First-principles data

DFT (PBEsol) run on rhombohedral MgLa2MnO6 (No. 148) finished: calculated E_g = 1.68 eV
hybrid DFT (HSE06) run on tetragonal Ti5Nb4Ir (No. 123) (remark: doubtful: it relaxed to a cell whose proportions differ from the given one's by over 8%) finished: calculated E_g = 0.00 eV
DFT (PBEsol) run on Ti2C (P-3m1) finished: calculated E_g = 0.00 eV
GFN1-xTB (tight binding) run on hexagonal TiSe2 (No. 186), under 4 GPa pressure finished: calculated E_g = 0.00 eV; vs expt.: TiSe2 (1T, normal state (1x1x1), P-3m1) at ambient pressure: band gap = 0.08 eV (300 K, ARPES)
PBEsol+SOC run on cubic NbNi2Si (No. 225) finished: calculated E_g = 0.00 eV
hybrid DFT (HSE06) run on AgSn2Te3 (Immm) finished: calculated E_g = 0.00 eV
optB88-vdW run on orthorhombic Zr4In2AlGa (No. 65), (001)-plane biaxial strain: -1% finished: calculated E_g = 0.00 eV
HSE12 run on tetragonal Zn4GeSTe4 (No. 107) finished: calculated E_g = 0.00 eV
RS-DDH run on rhombohedral CsKIn2F6 (No. 146) finished: calculated E_g = 5.49 eV
hybrid DFT (HSE06) run on tetragonal MnBeSe2 (No. 115), spiral order, spins rotating in 120° steps finished: calculated E_g = 2.90 eV
hybrid DFT (HSE06) run on tetragonal ordered Ge0.9Sn0.1 (No. 82) finished: calculated E_g = 0.56 eV; vs expt.: Ge0.9Sn0.1 (alloy, Fd-3m): smallest direct gap = 0.53 eV (film, 59 nm, 82 K, photovoltage spectroscopy)
hybrid DFT (HSE06) run on LuCoF5 (C2/c) finished: calculated E_g = 5.03 eV
DFT (r2SCAN) run on tetragonal MnAl (No. 123), spiral order, spins rotating in 120° steps finished: calculated E_g = 0.00 eV
DFT (LDA) run on monoclinic C2H8IN (No. 12), under 3 GPa pressure finished: calculated E_g = 4.50 eV
PBEsol+DMFT run on monoclinic Mn4Pd8MgGaBi2 (No. 12) finished: calculated E_g = 0.00 eV
DD-RSH-CAM run on orthorhombic CdZrO3 (No. 62), under 5 GPa pressure finished: calculated E_g = 5.10 eV
DFT (r2SCAN) run on Fe3Pt2Pd (Imma), spins ferromagnetic finished: calculated E_g = 0.00 eV
DFT (r2SCAN) run on tetragonal RuRh2In3 (No. 139), (001) plane strained biaxially by +2.25%, remaining dimensions unchanged finished: calculated E_g = 0.00 eV
OFR2 run on cubic Zr4BN3 (No. 221), under 4 GPa pressure finished: calculated E_g = 0.00 eV
hybrid DFT (HSE06) run on hexagonal NbC (No. 187), -1.6% axial strain in the [0001] direction finished: calculated E_g = 0.00 eV; vs expt.: unstrained NbC (NaCl type, Fm-3m): band gap = 0 eV (a metal, no gap)
PBEsol+DMFT run on tetragonal Mn2Ga5 (No. 127), (001)-plane biaxial strain: -4.5% finished: calculated E_g = 0.00 eV
r2SCAN+D3(BJ) run on orthorhombic ScSeCl (No. 59) finished: calculated E_g = 1.70 eV
r2SCAN0 run on chalcopyrite AgGaS2, (100)-plane biaxial strain: +3.6% finished: calculated E_g = 3.09 eV; vs expt.: unstrained AgGaS2 (chalcopyrite, I-42d): band gap = 2.64 eV (298 K, direct)
B1WC run on trigonal Sr3Y2MoO9 (No. 164), at the lattice parameters of Ba3Y2MoO9 finished: calculated E_g = 3.16 eV
DFT (LDA) run on tetragonal Zr5WZn2 (No. 139), at the lattice parameters of Ti5WZn2 finished: calculated E_g = 0.00 eV
DD-PBE0 run on monoclinic C34H22S4 (No. 12), under 1 GPa pressure (remark: doubtful: the k-mesh, or the interpolation on it, may be too coarse) finished: calculated E_g = 1.50 eV
evGW0@r2SCAN run on trigonal Cd3PbSeTe3 (No. 156) finished: calculated E_g = 1.53 eV
DFT (LDA) run on ScTaCo4Ga2 (P-6m2) finished: calculated E_g = 0.00 eV
hybrid DFT (HSE06) run on orthorhombic Hf3TiTa4Si4 (No. 38), -1% axial strain in the [010] direction finished: calculated E_g = 0.00 eV
AM05 run on tetragonal LaScAl2O6 (No. 123), sheared by +1.5% between the [100] and [001] axes finished: calculated E_g = 1.98 eV
rVV10 run on monoclinic Ti2ZrMoS8 (No. 10) finished: calculated E_g = 0.00 eV
PBEsol+D3(BJ) run on trigonal ordered SnS1.5Te0.5 (No. 156), +3% strain along [1-100], no Poisson relaxation finished: calculated E_g = 0.00 eV